Calculated properties

CdCu2SiS4 (space group Pmn21) | r²SCAN | cell volume per atom: 19.1 A^3/atom [experiment: volume 19.24 Å³/atom (diffraction)]
trigonal Rh2Ga2Ge (space group P-3m1, #164) | GGA-PBEsol | in-plane ρλ product: 8.692 10⁻¹⁶ Ω m² | (ρλ)_c: 12.87 10⁻¹⁶ Ω m² | Poisson's ratio ν_H in the Hill approximation: 0.362 | polycrystalline P-wave velocity: 4.967 km s⁻¹ | polycrystalline shear wave velocity: 2.309 km s⁻¹ | Debye temperature (elastic): 311.3 K
orthorhombic NbVAu8 (space group Cmmm, #65) | r²SCAN | lattice parameter a: 4.109 Å | b lattice parameter: 20.43 Å | c-axis lattice parameter: 4.110 Å | density: 16.55 g/cc | avg. NN distance r_NN: 2.855 Å
rhombohedral ordered PbS0.8Te0.2 (space group R-3m, #166), (11-20)-plane biaxial strain: -1% | HSE | computed lowest direct band-gap energy E_dir: 0.838 eV | strain energy: 1.804 meV atom⁻¹ | average in-plane stress (tensile positive): -1.046 GPa
zincblende gallium(III) nitride, pressure: 6 GPa | GGA-PBEsol (remark: without LO-TO splitting) | highest-frequency Γ mode without LO–TO splitting: 558 1/cm [experiment: GaN (F-43m) at ambient pressure: highest zone-centre phonon 552 cm⁻¹]
rhombohedral ordered Cd0.6Zn0.4Se0.2Te0.8 (space group R3m, #160) | r²SCAN | lattice parameter a: 4.446 Å | c-axis lattice parameter: 54.73 Å | density: 5.622 g/cc | avg. NN distance r_NN: 2.675 Å
hexagonal Ru5Ni (space group P-6m2, #187) | r2SCAN+rVV10 | density of electronic states g(E) within roughly 0.2 eV on either side of the Fermi level: 0.909 states/eV per atom
B2 rhodium aluminide (space group Pm-3m, #221), (110)-plane biaxial strain: -2% | r²SCAN | density: 8.382 g/cc | avg. NN distance r_NN: 2.527 Å | smallest first-neighbour distance of aluminum: 2.527 Å | maximum first-shell Al–neighbour separation r_max: 2.587 Å | ε_⊥ (normal to the (110) plane): 1.472 % [experiment: unstrained RhAl (Pm-3m): density 8.1 g/cm³ (X-ray)]
monoclinic Ag2AuGaF6 (space group C2/m, #12) | MGGAC | electron effective mass m*: 0.95 m_0
Ba3SrHf2SeS7 (space group P1) | MACE-MPA-0 (machine-learned potential) | formation energy: -1.83 eV/atom
hexagonal CrAu2 (space group P63/mmc, #194) | GGA-PBEsol (remark: not the ground state) | cell volume per atom: 16.4 A^3/atom
hexagonal KAuCl2 (space group P63/mmc, #194) | r²SCAN (remark: doubtful) | reciprocal of the direction-averaged inverse hole effective mass: 2.328 m_0